Computed values

* ordered Si0.25Ge0.75O2 (space group Immm, orthorhombic): HSE06@PBE calculated Eg 3.7 eV
* SrGaGeH (space group P3m1), +1% biaxial strain in the (10-10) plane: PBE calculated Eg 0.3 eV
* ordered CdS0.25Se0.75 (space group Cm, monoclinic), ε_[010] = +1%, uniaxial: r2SCAN calculated Eg 1.2 eV
* TiMo3Se8 (space group P-6m2, hexagonal): r2SCAN+rVV10 calculated Eg 0.0 eV
* KI (space group Pm-3m), +2.4% biaxial strain in the (110) plane, other dimensions held: GW (G₀W₀@LDA) calculated Eg 5.1 eV [lab value: unstrained KI (rock salt, Fm-3m): band gap = 6.34 eV (mostly low-temperature values)]
* CdZn2O3 (space group P3m1, trigonal): HSE06 calculated Eg 1.4 eV
* TiWO5 (space group Pm, monoclinic), +2% equibiaxial strain in (001), other strain components zero: PBEsol calculated Eg 1.4 eV
* tetragonal Ba2CoSi2O7, ferromagnetic (100) planes stacked antiferromagnetically: PBE calculated Eg 1.0 eV
* La2CdPb (space group Amm2, orthorhombic): r2SCAN calculated Eg 0.0 eV
* GeSe (germanium selenide), freestanding sheet, using the GeS cell parameters: r2SCAN calculated Eg 1.3 eV
* MoSeTe (space group P-3m1), -1.2% biaxial strain in the (0001) plane: GW (G₀W₀@LDA) (remark: doubtful) calculated Eg 0.7 eV
* Ni4Ge3Si3 (space group P-6m2): PBE calculated Eg 0.0 eV
* TaWMoAs3 (space group P-6m2): r2SCAN+SOC calculated Eg 0.0 eV
* NaHgP (space group P63mc): PBEsol calculated Eg 0.0 eV
* ZrTa2C3 (space group C2/m, monoclinic), C2/m ordered phase: PBEsol calculated Eg 0.0 eV
* Ta3IrSi4 (space group Pm, monoclinic): vdW-DF-cx calculated Eg 0.0 eV
* Sc2Se3 (scandium(III) selenide) (space group Pnma, orthorhombic), -1% biaxial strain parallel to (100): PBE0 calculated Eg 1.7 eV [lab value: unstrained Sc2Se3 (Fddd): band gap = 2.13 eV]
* rutile magnesium fluoride (space group P42/mnm, tetragonal): GW (G₀W₀@PBE) calculated Eg 11.1 eV [lab value: band gap = 12.0 eV]
* Zr2Ta (space group P3m1, trigonal): LDA calculated Eg 0.0 eV
* ordered Hf0.5Zr0.5O2 (space group Pc, monoclinic): HSE06@PBE calculated Eg 6.0 eV
* Cs2Zn3N2Te (space group P6/mmm): HSE06@PBE calculated Eg 1.0 eV
* beta-HGaO2 (space group Pmn21, orthorhombic): r2SCAN calculated Eg 3.6 eV [lab value: HGaO2 (Pnma): band gap = 4.9 eV (nanostructure, UV-vis absorption)]
* LaAs (lanthanum arsenide) (space group Fm-3m, cubic), using the LaSb cell parameters: MS2 calculated Eg 0.2 eV
* ErCuSn (space group F-43m): PBEsol calculated Eg 0.0 eV
* In2SeS (space group R3m): r2SCAN+D3(BJ) calculated Eg 1.0 eV
* tetragonal lead titanate (space group P4mm, tetragonal): PBEsol0 calculated Eg 3.6 eV
* Ca3BiCl3 (space group Pm-3m): HSE06@PBE calculated Eg 2.7 eV
* Au2SiS3 (space group Cc): HSE06@PBE calculated Eg 2.2 eV
* K3W4O12 (space group Im-3m, cubic), P = 16 GPa: LDA calculated Eg 0.0 eV
* chalcopyrite copper aluminum ditelluride, ε_[110] = -1.2%, uniaxial: HSE06 calculated Eg 2.0 eV [lab value: unstrained CuAlTe2 (I-42d): band gap = 2.06 eV (approximate)]
* YNbO4 (yttrium niobate) (space group P-4m2, tetragonal), P = 5 GPa: vdW-DF calculated Eg 1.7 eV [lab value: YNbO4 (C2/c) at ambient pressure: optical gap = 4.3 eV (luminescence excitation spectrum)]
* Hg6S5Se (space group P3m1, trigonal): PBEsol calculated Eg 0.0 eV